Q: What does r2SCAN meta-GGA give for the (001) surface of Ho2O2Te (space group I4/mmm) (remark: may be polar)?
A: The surface energy per unit area is 1.69 J/m^2.

Experimentally, CeCo4B4 (P42/nmc) has a volume of 10.04 Å³/atom (diffraction).
Task: estimate the r2SCAN meta-GGA result for CeCo4B4 (space group P42/nmc).
Answer: atomic volume 9.9 Å3/atom

Task: estimate the r2SCAN meta-GGA result for the (111) surface of antiperovskite Co3SnC (space group Pm-3m).
Answer: work function φ 4.92 eV

Q: What does r2SCAN+rVV10 give for ordered InAs0.25P0.75 (space group Amm2)?
A: The shear modulus G is 32 GPa and the Young's modulus is 84 GPa.